[vdW-DF2] InB4NAs4 in R3m: cell volume per atom = 15.4 A^3/atom
[MACE-MPA-0 (machine-learned potential)] CMn₂ in P-3m1, trigonal: cell volume per atom = 9.4 A^3/atom
[PET-OMAD-S (machine-learned potential)] Ge₃Si₂C in I-4m2, tetragonal, at 10 GPa: cell volume per atom = 16.4 A^3/atom
[HSEsol+SOC] AuCd-type MoIr, -1% (001) biaxial strain: cell volume per atom = 14.1 A^3/atom [measured: unstrained MoIr (Pmma): volume = 14.64 Å³/atom (diffraction)]
[PET-OMAD-S+D3(BJ) (machine-learned potential)] ZnS in P3m1, trigonal: cell volume per atom = 18.7 A^3/atom [measured: ZnS (8-layer polytype, P63mc): volume = 19.71 Å³/atom (diffraction)]
[PET-OMat-S (machine-learned potential)] rutile HfO₂, +2% (001) biaxial strain: cell volume per atom = 13.1 A^3/atom [measured: unstrained HfO2 (P21/c): volume = 11.53 Å³/atom (diffraction)]
[HSE06] InGa₂N₃ in P3m1, trigonal: cell volume per atom = 12.7 A^3/atom
[PET-OMAD-S (machine-learned potential)] AuInTe₂ in P-4m2, tetragonal: cell volume per atom = 32.9 A^3/atom
[HSE06] InGa₃PSbAs₂ in Pmm2, orthorhombic: cell volume per atom = 25.0 A^3/atom
[HSE06] Li₂MgGeSeS₃ in P1, triclinic: cell volume per atom = 21.7 A^3/atom
[vdW-DF-C09] CaMg₅Se₆ in C2/m, monoclinic, at 8 GPa: cell volume per atom = 19.3 A^3/atom
[r²SCAN+D3(BJ)-ATM] SiS₂ in P3₂21, trigonal, at 1.5 GPa: cell volume per atom = 20.5 A^3/atom [measured: SiS2 (I-42d) at ambient pressure: volume = 21.34 Å³/atom (diffraction)]
[LDA] IrAl₂ in Immm, orthorhombic: cell volume per atom = 13.6 A^3/atom
[MACE-MPA-0 (machine-learned potential)] BaPtBiO₆ in P312, trigonal, uniaxially strained by +0.5% along [11-20]: cell volume per atom = 17.3 A^3/atom
[optB86b-vdW] TaP in P-62m: cell volume per atom = 17.9 A^3/atom
[PBEsol] CsRb₃HFBr₂ in Pm, monoclinic: cell volume per atom = 32.7 A^3/atom
[HSE06] Ba₂SeH₂ in I4/mmm, tetragonal, +1% (100) biaxial strain: cell volume per atom = 24.6 A^3/atom
[PBEsol] GaAlPSb in R3m: cell volume per atom = 24.3 A^3/atom
[HISS] Rb₄HgP₂ in R-3m, rhombohedral: cell volume per atom = 40.2 A^3/atom
[PBEsol] Al₂In₂N₂PAs in Pmm2, orthorhombic, -1% (100) biaxial strain: cell volume per atom = 17.5 A^3/atom
[PBEsol] Li₃RhO₄ in Cmmm, orthorhombic (remark: not the ground state): cell volume per atom = 8.7 A^3/atom
[HSE06] Y₂In₂S in R-3m, rhombohedral, +2% (0001) biaxial strain: cell volume per atom = 27.1 A^3/atom
[LDA] CaIn2SnO6 in R3, +1.5% biaxial strain in the (10-10) plane: cell volume per atom = 13.0 A^3/atom
[PET-OMat-S (machine-learned potential)] Ta₂WV₂C₅ in P3m1, trigonal: cell volume per atom = 10.5 A^3/atom
[PBEsol] Au₂TlBiCl₆ in R-3, rhombohedral: cell volume per atom = 30.5 A^3/atom
[GFN1-xTB (tight binding)] SnGe in Pmna, +1% uniaxial strain along [010]: cell volume per atom = 28.4 A^3/atom
[PBEsol] B₅P₃Sb₂ in R3m, rhombohedral: cell volume per atom = 14.0 A^3/atom
[optB86b-vdW] Zr5Zn in P-62m: cell volume per atom = 21.3 A^3/atom
[HSE12s+SOC] WS₂O in P6/mmm, hexagonal: cell volume per atom = 22.2 A^3/atom
[vdW-DF-cx] ScAs3Se2Te4 in R3m: cell volume per atom = 26.3 A^3/atom
[LDA] B11 TiAg in P4/nmm, tetragonal: cell volume per atom = 16.2 A^3/atom [measured: TiAg (P4/mmm): volume = 17.17 Å³/atom (diffraction)]
[PET-OMat-S (machine-learned potential)] Pt2CuAl3 in P-3m1: cell volume per atom = 14.3 A^3/atom